Ca6S5Se in C2/m, under uniaxial strain of -2% in the [100] direction by r²SCAN (remark: without LO-TO splitting) → highest Γ-point phonon frequency 280 cm-1
CaBiS3 in C2/m by r²SCAN → mean atomic volume 27.4 A^3/atom
anti-NiAs-type niobium nitride, under uniaxial strain of -0.8% in the [0001] direction by HSE06 → mean density of states in a window of roughly ±0.2 eV centred on EF 0.130 states/eV per atom, energy difference ΔE with respect to the unstrained lattice 1.396 meV atom⁻¹, uniaxial stress σ (positive in tension) -5.382 GPa
PtAu2Cu4 in I4/mmm by PBEsol → incompressibility 164 GPa
InGa4P3Sb2 in R3m, +1.5% biaxial strain in the (0001) plane by r²SCAN → wavenumber of the lowest-lying optical phonon at the Brillouin zone centre (negative if imaginary) 39.72 cm-1
As2S3 (arsenic trisulfide) in C2/m by r2SCAN+D3(BJ) (remark: without LO-TO splitting) → highest Γ-point phonon frequency 359 cm-1
RbInF2Cl2 in P4/mmm by RS-DDH → calculated minimum direct band gap 6.915 eV, median photon energy hν for optical transitions 14.01 eV
Ti3Ir2NiAl3 in P-62m by BEEF-vdW (remark: without LO-TO splitting) → highest Γ-point phonon frequency 362 cm-1
Pt2Cu3Ag3 in Fmmm by HSE12 → mean atomic volume 14.9 A^3/atom
GeSb2S2Te2 in R3m by r2SCAN+rVV10 (remark: without LO-TO splitting) → highest Γ-point phonon frequency 249 cm-1
InGa3P3Sb in Pm by HSE06 → calculated band gap 0.56 eV
TaHfWMo in P4mm by PET-OMat-S (machine-learned potential) → G_VRH 43.79 GPa, modulus of elasticity (Hill average) 121.8 GPa, second-order elastic constant C11 265.3 GPa, second-order elastic constant C12 148.8 GPa, second-order elastic constant C13 147.0 GPa, second-order elastic constant C33 255.9 GPa
CdAlSbTe in R3m by r²SCAN (remark: without LO-TO splitting) → highest Γ-point phonon frequency 302 cm-1
L12 Pd3Sn by PET-OMAD-S (machine-learned potential) → mean atomic volume 15.7 A^3/atom [observed: volume 15.71 Å³/atom (diffraction)]
Pt4Cu in I4/m by PBEsol → mean atomic volume 14.4 A^3/atom
Sr2CoO3 in Immm by rigid-ion Morse (force field) (remark: doubtful: it relaxed to a cell whose proportions differ from the given one's by over 8%) → G_VRH 40.72 GPa, modulus of elasticity (Hill average) 104.8 GPa, Poisson's ratio (Voigt–Reuss–Hill average) 0.287, longitudinal wave velocity of the polycrystalline aggregate 5.137 km/s, vt (polycrystal) 2.808 km/s, Debye temperature from elastic wave velocities 377.0 K
B1 indium phosphide by r²SCAN (remark: without LO-TO splitting) → highest Γ-point phonon frequency 157 cm-1 [observed: InP (zincblende, F-43m): highest zone-centre phonon 308.2 cm⁻¹ (4.2 K, quoted from earlier work)]
full-Heusler TiCo2Ge, +2% equibiaxial strain in (110) by LDA → magnetization M 0.36 μ_B/atom [observed: unstrained TiCo2Ge (L2_1 Heusler, Fm-3m): saturation moment per atom 0.485 μB (5 K, SQUID magnetometry)]
Ni3Sn in I4/mmm, -2% equibiaxial strain in (110) by r²SCAN → mean density of states in a window of roughly ±0.2 eV centred on EF 0.609 states/eV per atom, average Fermi velocity 4.260 10⁵ m/s, energy difference ΔE with respect to the unstrained lattice 8.674 meV atom⁻¹, ⟨σ∥⟩ (tension positive) -5.384 GPa
AlBP2 in P-4m2 by PBEsol (remark: without LO-TO splitting) → highest Γ-point phonon frequency 666 cm-1
InGeCrF6 in P3 by rVV10 → second-order elastic constant C44 14.33 GPa, highest spin moment of any atom 2.473 μ_B, Poisson's ratio (Voigt–Reuss–Hill average) 0.261
CuTiP2 in P4/nmm by MS2 → ΔHf -0.59 eV per atom
MgGeN2 (magnesium germanium nitride) in R-3m by PBEsol → second-order elastic constant C13 55.05 GPa, second-order elastic constant C33 435.6 GPa, second-order elastic constant C44 131.8 GPa, Poisson's ratio (Voigt–Reuss–Hill average) 0.195, longitudinal wave velocity of the polycrystalline aggregate 8.588 km/s, vt (polycrystal) 5.289 km/s
PtPd2Cd in P4/mmm by rev-vdW-DF2 (remark: without LO-TO splitting) → highest Γ-point phonon frequency 200 cm-1
YMoN3 in Ama2, +1.5% (010) biaxial strain, out-of-plane dimension fixed by MN15 → calculated band gap 3.70 eV
InGa3P4 in Pm, under an applied pressure of 6 GPa by r²SCAN → mean atomic volume 20.2 A^3/atom
Mg2Si2P3Bi in C2 by r2SCAN+D4 → hole effective mass (harmonic mean over directions) 0.290 m_0
Ta2Ti2GeSi in P4mm, [110], [001] shear strain component = +0.75% by HISS+SOC → mean density of states in a window of roughly ±0.2 eV centred on EF 0.362 states/eV per atom, energy difference ΔE with respect to the unstrained lattice 0.225 meV atom⁻¹, tangential stress 0.623 GPa
HgZn3S2Te2 in R3m by PBEsol → G_VRH 20.69 GPa, modulus of elasticity (Hill average) 55.19 GPa, second-order elastic constant C11 83.43 GPa, second-order elastic constant C12 37.68 GPa, second-order elastic constant C13 37.15 GPa, second-order elastic constant C33 110.7 GPa
Mg3Y6Cu2Ni in Cmmm, -1% equibiaxial strain in (010) by r2SCAN+rVV10 → mean density of states in a window of roughly ±0.4 eV centred on EF 0.701 states/eV per atom, energy difference ΔE with respect to the unstrained lattice 1.257 meV atom⁻¹, ⟨σ∥⟩ (tension positive) -0.843 GPa
CeAgGe in P6_3mc by rev-vdW-DF2 → ΔHf -0.50 eV per atom
Sn2GeSiO8 in Cmmm by r²SCAN → vt (polycrystal) 4.517 km/s, Debye temperature from elastic wave velocities 688.6 K